DFT results

r2SCAN meta-GGA run on Heusler MnAu2Al finished: net spin moment = 1.0 μB/atom [experiment: saturation moment per atom = 1.05 μB (L21, spontaneous magnetisation at 4.2 or 5 K)]
CHGNet 0.3.0+D3(BJ) (machine-learned potential) run on MgAgP (Pnma), (001)-plane biaxial strain: +1.5% finished: strain energy E_s = 0.328 meV per atom, average in-plane stress (σ_xx + σ_yy)/2 (tensile > 0) = 0.857 GPa
PBE0@PBE run on MoSeTe (P-3m1), (0001)-plane biaxial strain: -1.2% finished: theoretical lowest direct band-gap energy E_dir = 2.521 eV
MACE-MPA-0 (machine-learned potential) run on Ba2SiNbS6 (P-3m1) finished: V/N = 23 Å3/atom
r2SCAN meta-GGA run on MgZnSn2O6 (R3), pressure: 4 GPa finished: hole eff. mass (directional harmonic avg.) = 2.018 mₑ
HSE06 hybrid DFT run on Ni4GeS8 (F-43m) finished: theoretical bandgap = 0.0 eV
PBEsol+D3(BJ) run on CaBe2CS (P3m1), (0001)-plane biaxial strain: +3.6% finished: strain energy E_s = 24.23 meV per atom, average in-plane stress (σ_xx + σ_yy)/2 (tensile > 0) = 8.204 GPa
DFT (PBE) run on TiVSiGe (Pmm2) finished: formation energy = -0.3 eV/atom
HSE06@PBE run on Ga3AlAs3Sb (Cm), [010], [100] shear strain component = +3.6% finished: theoretical lowest direct band-gap energy E_dir = 1.027 eV
AM05 run on Ti2MoN3 (Immm) finished: DOS within ~0.2 eV of E_F = 0.441 states/eV per atom
DFT-LDA run on VNbS4, nanosheet, biaxial strain ε_∥ = +1% finished: theoretical bandgap = 0.0 eV
MACE-MPA-0 (machine-learned potential) run on NaAgSe (P4/nmm), under biaxial strain of +1.5% in the (001) plane, other dimensions fixed finished: strain energy E_s = 2.144 meV per atom, average in-plane stress (σ_xx + σ_yy)/2 (tensile > 0) = 0.986 GPa
PET-OMAD-S (machine-learned potential) run on Sc2TaBiN4 (P-6m2), +1.5% [1-100] uniaxial strain finished: V/N = 12 Å3/atom
r2SCAN meta-GGA run on Cu2O (red copper oxide) (Pn-3m), (110)-plane biaxial strain: -1.2% finished: V/N = 13 Å3/atom [experiment: unstrained Cu2O (Pn-3m): volume = 12.96 Å³/atom (diffraction)]
SevenNet-0 (machine-learned potential) run on Fe2PtNi (I4/mmm) finished: lowest Γ-point phonon frequency excluding acoustic modes (imaginary reported as negative) = 118.6 cm⁻¹
DFT-LDA run on La2Ag3Cu3Al4 (Amm2), +1.6% [010] uniaxial strain finished: theoretical bandgap = 0.0 eV
PBE+D3(BJ) run on Ba2PbSnF8 (P4mm) finished: formation energy = -3.1 eV/atom
PET-MAD-S 1.6 (machine-learned potential) run on Cs2SnBr3I3 (R3m), under biaxial strain of +2% in the (11-20) plane, other dimensions fixed finished: strain energy E_s = 1.966 meV per atom, average in-plane stress (σ_xx + σ_yy)/2 (tensile > 0) = 0.421 GPa
DFT-LDA run on YPd2Si2 (I4/mmm) finished: V/N = 16 Å3/atom
DFT (PBEsol) run on Sb2SeTe2, nanosheet, uniaxially strained by +0.5% along a shortest lattice vector finished: average nearest-neighbor distance = 2.934 angstrom, thickness d from the bottommost to the topmost atom = 7.212 angstrom, smallest first-neighbour distance of antimony = 2.799 angstrom, maximum distance from Sb to its first-shell neighbors = 3.134 angstrom, in-plane strain perpendicular to the loading direction = -0.157 %
DFT (PBEsol) run on LaRu3Si2 (P6/mmm) finished: V/N = 16 Å3/atom [experiment: LaRu3Si2 (P63/m): volume = 16.55 Å³/atom (diffraction)]
DFT (PBE) run on LiCaMg2 (P4/mmm), (001)-plane biaxial strain: +3.6% finished: DOS within ~0.2 eV of E_F = 0.588 states/eV per atom, average in-plane stress (σ_xx + σ_yy)/2 (tensile > 0) = 1.278 GPa
r2SCAN meta-GGA run on fcc calcium metal (Fm-3m) finished: V/N = 43 Å3/atom [experiment: volume = 43.63 Å³/atom (299 K, diffraction)]
DFT (PBE) run on TiCoGa5 (P4/mmm), at 12 GPa finished: lattice parameter a = 3.960 angstrom, c-axis lattice parameter = 6.353 angstrom, density ρ = 7.592 g/cc, average nearest-neighbor distance = 2.472 angstrom, smallest first-neighbour distance of gallium = 2.370 angstrom, maximum distance from Ga to its first-shell neighbors = 2.800 angstrom